{"formula": "Cu3Y8LiP4O8", "sg": "P63mc, hexagonal", "xc": "DFT (r2SCAN)", "calculated band gap [eV]": 0.67}
{"formula": "Hf15CaO31", "sg": "P1, triclinic", "xc": "hybrid DFT (HSE06)", "calculated band gap with spin-orbit coupling [eV]": 5.06}
{"formula": "MgRuS2O8", "sg": "C2/m, monoclinic", "xc": "HSEsol", "formation energy [eV/atom]": -1.64}
{"formula": "Al4BiAg3O12", "sg": "Im-3, cubic", "xc": "hybrid DFT (HSE06)", "calculated least direct gap [eV]": 2.44}
{"formula": "RaAg2GeS4", "sg": "P3121", "case": "(10-12) surface", "xc": "r²SCAN+rVV10", "surface energy [J/m2]": 0.62}
{"formula": "BiIn2O5", "sg": "C2/c", "xc": "DFT (r2SCAN)", "volume [Å³/atom]": 14.1}
{"formula": "ZrMg4N4", "sg": "P-1, triclinic", "xc": "DFT (r2SCAN)", "formation energy [eV/atom]": -1.11}
{"formula": "WNb2Se2S4", "sg": "Cm, monoclinic", "xc": "optB86b-vdW", "volume [Å³/atom]": 19.6}
{"formula": "ThZn4Y2O4S5", "sg": "P-4m2, tetragonal", "xc": "DFT (r2SCAN)", "formation energy [eV/atom]": -2.32}
{"formula": "Na4Ag4GaAl7O16", "sg": "P1", "case": "Be on Al's site", "xc": "r²SCAN, against HSE06's band edges", "defect's deepest level, from the nearer band edge [eV]": 1.55, "defect's acceptor level, above the valence-band top [eV]": 1.55}
{"formula": "sodium orthophosphate (Na3PO4)", "sg": "P-43n, cubic", "xc": "DFT (r2SCAN)", "volume [Å³/atom]": 12.8}
{"formula": "Sc4Ba3O9", "sg": "R-3, rhombohedral", "case": "magnesium on the scandium site (Mg_Sc)", "xc": "r²SCAN, against HSE06's band edges", "dopant acceptor level above the valence-band top [eV]": 0.74, "defect's deepest level, from the nearer band edge [eV]": 0.74}
{"formula": "Zn16Cd15LaNTe31", "sg": "Cm, monoclinic", "xc": "a learned potential, on a structure that the potential relaxed and DFT didn't", "volume by a learned potential, on a structure that it relaxed and DFT didn't [Å³ per atom]": 30.48, "formation energy by a learned potential, on a structure that it relaxed and DFT didn't [eV per atom]": -0.555, "energy above rivals by a learned potential, on a structure that it relaxed and DFT didn't [meV per atom]": 38}
{"formula": "Ru5W2GeB2", "sg": "P4/mbm, tetragonal", "xc": "DFT (r2SCAN)", "shear modulus [GPa]": 181, "Young's modulus [GPa]": 458}
{"formula": "Al3MnTiZr", "sg": "P63mc, hexagonal", "xc": "DFT (r2SCAN)", "largest atomic moment [μB]": 3.33, "magnetisation [T]": 0.00, "size of the spin polarisation at Fermi level [%]": 0.00, "lead of parallel spins over the best other order [meV per magnetic atom]": -134}
{"formula": "(001) Ac3GeTe2 surface", "sg": "I4/mmm, tetragonal", "xc": "r²SCAN+rVV10", "surface energy [J/m2]": 0.42}
{"formula": "marcasite lithium superoxide", "xc": "r²SCAN+rVV10", "largest atomic moment [μB]": 0.26, "magnetisation [T]": 0.00, "lead of parallel spins over the best other order [meV per magnetic atom]": -20}
{"formula": "TiSi8N12", "sg": "P21/m", "xc": "DFT (r2SCAN)", "magnetic moment [μB/atom]": 0.00}
{"formula": "beta-Ge3N4", "sg": "P63/m", "xc": "hybrid DFT (HSE06)", "volume [Å³/atom]": 12.3}
{"formula": "(10-10) C14 Co2Mg surface", "xc": "RPBE", "remark": "on (10−10), next to Co and Mg", "barrier to splitting gaseous N2 in RPBE [eV]": 1.25, "barrier to splitting adsorbed N2 in RPBE [eV]": 1.76, "transition-state energy for splitting N2 in RPBE [eV]": 1.25, "energy of N2's fragments side by side in RPBE [eV]": -0.12}
{"formula": "K2W2O7", "sg": "Cmce", "xc": "DFT (r2SCAN)", "volume [Å³/atom]": 17.3, "measured": "K2W2O7 (P21/c): volume = 14.36 Å³/atom (diffraction)"}
{"formula": "AgTeO3", "sg": "R3, rhombohedral", "xc": "DFT (r2SCAN)", "volume [Å³/atom]": 14.5}
{"formula": "(010) HfSc7PdBi7Sr16O48 surface", "sg": "P-1, triclinic", "xc": "DFT (r2SCAN)", "remark": "may be polar", "surface energy [J/m2]": 1.31}
{"formula": "(0001) AuTaHfN surface", "sg": "P-3m1, trigonal", "xc": "DFT (r2SCAN)", "adsorption energy of whole H2O in r2SCAN [eV]": -0.30}
{"formula": "(112) PtSr4BO3N surface", "sg": "P4/nmm, tetragonal", "xc": "r²SCAN+rVV10", "work function [eV]": 2.09}
{"formula": "Pd15MnSe31I", "sg": "P1, triclinic", "xc": "hybrid DFT (HSE06)", "calculated band gap [eV]": 0.00}
{"formula": "(11-20) Ge2Nb9S6 surface", "sg": "P-62m, hexagonal", "xc": "DFT (PBEsol)", "surface energy [J/m2]": 1.11}
{"formula": "AlGaRu2Ge", "sg": "I4mm, tetragonal", "xc": "DFT (r2SCAN)", "bulk modulus [GPa]": 200}
{"formula": "Cu16AgLa15O48", "sg": "Cm, monoclinic", "xc": "r²SCAN+U", "bulk modulus [GPa]": 152}
{"formula": "ZnBe15Se16", "sg": "C2/m", "xc": "DFT (r2SCAN)", "calculated band gap [eV]": 0.79}
{"formula": "Ga2MgSiN4", "sg": "I-42m, tetragonal", "xc": "r²SCAN+rVV10", "volume [Å³/atom]": 10.9}
{"formula": "ErCoSi", "sg": "P4/nmm", "xc": "DFT (r2SCAN)", "volume [Å³/atom]": 17.0}